Computed values

Q: What does PET-MAD-S 1.6 (machine-learned potential) give for HfZrCN (P-6m2) (2 + 2 superlattice)?
A: The G_VRH is 141.9 GPa, the VRH Young's modulus is 348.4 GPa, the c11 is 431.2 GPa, the c12 is 114.3 GPa, the c13 is 85.45 GPa and the c33 is 486.9 GPa.

Q: What does rev-vdW-DF2 give for a sheet of WSe2 (two layers, turned 180°, Se over a hollow)?
A: The CBM depth below vacuum is 3.8 eV.

Q: What does PBE+D3 give for a sheet of GaS (two layers, parallel, S over a hollow)?
A: The VBM depth below vacuum is 5.8 eV.

Task: estimate the r2SCAN meta-GGA result for Ga3AlP2SbAs (Cm) (1 + 1 superlattice).
Answer: volume per atom 23 Å^3/atom

Q: What does AM05 give for SbNbCS (Imm2, No. 44)?
A: The enthalpy of formation is 0.0 eV atom⁻¹.

Task: estimate the DFT (PBEsol) result for MgZnTe2 (P-4m2).
Answer: electron effective mass 0.13 m₀

Q: What does PET-MAD-S 1.6+D3(BJ) (machine-learned potential) give for a freestanding sheet of stannic selenide (2L, θ = 180°, Se atop Se)?
A: The interlayer binding energy Eb of the two sheets is 0.170 J/m2.

Task: estimate the r2SCAN meta-GGA result for cubic perovskite caesium lead bromide.
Answer: enthalpy of formation -1.6 eV atom⁻¹

Q: What does r²SCANh give for ordered BaTe0.5Se0.5 (P4/nmm, No. 129) (2/2 superlattice)?
A: The computed Eg is 2.3 eV.

Q: What does MACE-MPA-0+D3(BJ) (machine-learned potential) give for ordered In0.5Sc0.25Ga0.25N (P3m1, No. 156) (2/2 superlattice)?
A: The volume per atom is 14 Å^3/atom.

Q: What does LAK give for MgPtTlSi (P6_3mc, No. 186)?
A: The D(E) averaged from about 0.4 eV below to about 0.4 eV above EF is 0.272 states/eV per atom.

Task: estimate the DFT-LDA result for a sheet of TiSe2 (two layers, parallel, Se over Ti).
Answer: D(E) averaged from about 0.2 eV below to about 0.2 eV above EF 0.303 states/eV per atom and interlayer binding energy Eb of the two sheets 0.217 J/m2

Task: estimate the LAK result for millerite (nickel sulphide) (R3m, No. 160).
Answer: D(E) averaged from about 0.4 eV below to about 0.4 eV above EF 0.489 states/eV per atom

Q: What does DFT (PBE) give for CeYCu2Zn2P4 (Pm, No. 6) (1/1 superlattice)?
A: The volume per atom is 18 Å^3/atom.

Task: estimate the r²SCAN+D3(BJ) result for a freestanding sheet of SnSSe (2L, θ = 180°, Se atop Se).
Answer: unit cell dimension a 3.741 Å, mean nearest-neighbour distance 2.627 Å, out-of-plane distance between the outermost atoms 9.133 Å and vertical separation of the two layer centers 6.094 Å

Q: What does DFT (PBEsol) give for NbSiC2 (P6_3mc, No. 186)?
A: The enthalpy of formation is 0.1 eV atom⁻¹.

Task: estimate the MS2 result for ordered NaTa0.5Nb0.5O3 (R3, No. 146) (remark: doubtful: it includes the strain energy of another functional's geometry).
Answer: enthalpy of formation -2.7 eV atom⁻¹

Q: What does HSE06@PBE give for a freestanding sheet of WSSe (remark: doubtful)?
A: The VBM depth below vacuum is 6.0 eV.

Task: estimate the DFT (PBEsol) result for ordered InAs0.25P0.25Sb0.5 (Pc, No. 7) (2/2 superlattice).
Answer: computed Eg 0.0 eV

Task: estimate the DFT-LDA result for a freestanding sheet of cobaltous iodide.
Answer: computed Eg 0.0 eV

Task: estimate the LDA (VWN) result for a freestanding sheet of vanadium(IV) telluride (bilayer, parallel stacking, Te above subsurface Te).
Answer: total magnetic moment per atom 0.0 μ_B/atom

Q: What does HSE03 give for a freestanding sheet of cadmium dichloride (180°-twisted bilayer with Cl directly above non-interfacial Cl)?
A: The CBM depth below vacuum is 3.9 eV.

Task: estimate the PBE+D3(BJ) result for a freestanding sheet of diindium trisulfide (bilayer, parallel stacking, S above subsurface S).
Answer: unit cell dimension a 3.806 Å, mean nearest-neighbour distance 2.583 Å, out-of-plane distance between the outermost atoms 14.88 Å and vertical separation of the two layer centers 8.832 Å

Q: What does DFT (PBEsol) give for CdAlGaS4 (P2) (2 + 2 superlattice) (remark: doubtful: it includes the strain energy of another functional's geometry)?
A: The enthalpy of formation is -0.9 eV atom⁻¹.

Task: estimate the DFT (PBEsol) result for NaLiTe2 (P3m1).
Answer: D(E) averaged from about 0.4 eV below to about 0.4 eV above EF 0.120 states/eV per atom

Q: What does DFT (PBEsol) give for ordered SnSe0.5Te0.5 (R-3m, No. 166)?
A: The volume per atom is 29 Å^3/atom.

Q: What does DFT (PBEsol) give for Mn6InGaC2 (R-3m) (2 + 2 superlattice)?
A: The total magnetic moment per atom is 0.8 μ_B/atom.

Q: What does DFT (PBEsol) give for Cd2AsCl (P3m1, No. 156)?
A: The computed Eg is 0.0 eV.

Q: What does DFT-LDA give for a freestanding sheet of cobaltous chloride?
A: The work function Φ is 6.2 eV.

When HfCl4 (P2/c) is measured, the density is 3.9 g/cm³ and a = 6.327, b = 7.377, c = 6.2 Å (diffraction, on the paper's own axes).
Q: What does r²SCAN+D3(BJ) give for hafnium(IV) chloride (P2/c, No. 13)?
A: The crystallographic density Dx is 3.964 g cm⁻³, the unit cell dimension a is 6.287 Å, the length of lattice vector b is 7.317 Å, the c is 6.169 Å, the angle β between the conventional lattice vectors a and c is 109.0 deg and the mean Hf–neighbor distance (6 nearest neighbors) is 2.468 Å.

Q: What does PET-OMAD-S (machine-learned potential) give for ordered PdSi0.5Ge0.5 (P2_1/c, No. 14) (2/2 superlattice)?
A: The K0 is 146 GPa.

Q: What does DFT (PBEsol) give for CoNiAl2 (P4/mmm, No. 123)?
A: The enthalpy of formation is -0.6 eV atom⁻¹.